compound, symmetry, system, theory, calculated smallest valence-to-conduction band gap at the same k-point [eV], experiment
anti-CdCl2-type cesium oxide (11-20), -, 8.3-Å-thick slab, GGA-PBEsol, 0.926, "bulk Cs2O (R-3m): smallest direct gap = 2.2 eV (powder, 4.2 K, optical absorption)"
wurtzite ZnO, P63mc, -, r²SCAN, 1.154, "band gap = 3.3 eV (adamantine, 300 K)"
HfTiO4, P21/m, "(010) surface, 7.7 Å film", HSE, 5.553, -
alpha-SnO, P4/nmm, "sheet, 1 layer", PBE+rVV10L, 3.084, bulk SnO (P4/nmm): smallest direct gap = 2.27 eV
ZrHf3O8, Cmmm, -, GGA-PBEsol, 3.761, -
alpha-cristobalite SiO2, P41212, "(001) surface, 8.6 Å film", DFT-LDA, 3.687, "bulk SiO2 (P42/mnm): optical gap = 8.75 eV (single crystal, 290 K, optical absorption threshold)"
Hf2ZrS6, C2/m, -, PBE0@PBE, 2.581, -
Al4P3As, Cm, "(010) surface, 3.9 Å film", HSE06@PBE, 3.085, -